{"compound": "SrTiNi2P2", "space_group": "R3m", "method": "PET-OMat-S (machine-learned potential)", "V/N [Å³ per atom]": 17}
{"compound": "CuH₄BiO₄", "space_group": "P2/m, monoclinic", "method": "PBE+D3(BJ)", "V/N [Å³ per atom]": 10}
{"compound": "Nb₂Zr₂HfN₅", "space_group": "I4mm, tetragonal", "system": "pressure: 10 GPa", "method": "PET-OMAD-S (machine-learned potential)", "V/N [Å³ per atom]": 11}
{"compound": "NbReMo2S8", "space_group": "P-6m2", "method": "GFN1-xTB (tight binding)", "remark": "doubtful: it relaxed to a cell whose proportions differ from the given one's by over 8%; without LO-TO splitting", "ω_max(Γ) [1/cm]": 398}
{"compound": "Cd6ZnSeTe6", "space_group": "Cm", "method": "MS2", "electron effective mass m* [m_e]": 0.08}
{"compound": "GaInN₂", "space_group": "Cm, monoclinic", "system": "-4.5% strain along [001], no Poisson relaxation", "method": "revPBE+D3(BJ)", "m_h* (harmonic average over directions) [m_e]": 0.261}
{"compound": "AlScLu₂O₆", "space_group": "P6̄m2, hexagonal", "method": "DFT (LDA)", "enthalpy of formation [eV atom⁻¹]": -3.9}
{"compound": "pyrochlore Zr₂Lu₂O₇", "method": "DFT (PBEsol)", "electron effective mass m* [m_e]": 0.55}
{"compound": "HfCoPt2Si4", "space_group": "Pm", "method": "DFT (PBEsol)", "D(E) averaged from about 0.2 eV below to about 0.2 eV above E_F [states/eV per atom]": 0.428}
{"compound": "Y4HfZrO10", "space_group": "Amm2", "method": "HSE06@PBE", "calculated energy band gap [eV]": 5.9}
{"compound": "Nb₄Ta₃C₇", "space_group": "C2/m, monoclinic", "system": "in the Ta₃Nb₄N₇ lattice", "method": "MS2", "D(E) averaged from about 0.4 eV below to about 0.4 eV above E_F [states/eV per atom]": 0.306}
{"compound": "Nb₃TaP₄", "space_group": "C2, monoclinic", "system": "uniaxially strained by +1% along [100]", "method": "DFT (LDA)", "V/N [Å³ per atom]": 15}
{"compound": "Ga3Al4As7", "space_group": "R3m", "system": "R3m order with 43% unlike pairs", "method": "PBE+D3(BJ)", "remark": "doubtful: it includes the strain energy of another functional's geometry", "enthalpy of formation [eV atom⁻¹]": -0.4}
{"compound": "C14 Mn₂Zr", "method": "DFT (PBEsol)", "enthalpy of formation [eV atom⁻¹]": -0.2, "experiment": "formation enthalpy = -74.1 kJ/mol (powder, high-temperature direct synthesis calorimetry)"}
{"compound": "NbSiC₂", "space_group": "P3m1, trigonal", "method": "DFT (PBE)", "V/N [Å³ per atom]": 12}
{"compound": "lithium arsenide", "space_group": "P6₃/mmc, hexagonal", "method": "DFT (PBEsol)", "bulk elastic modulus [GPa]": 36}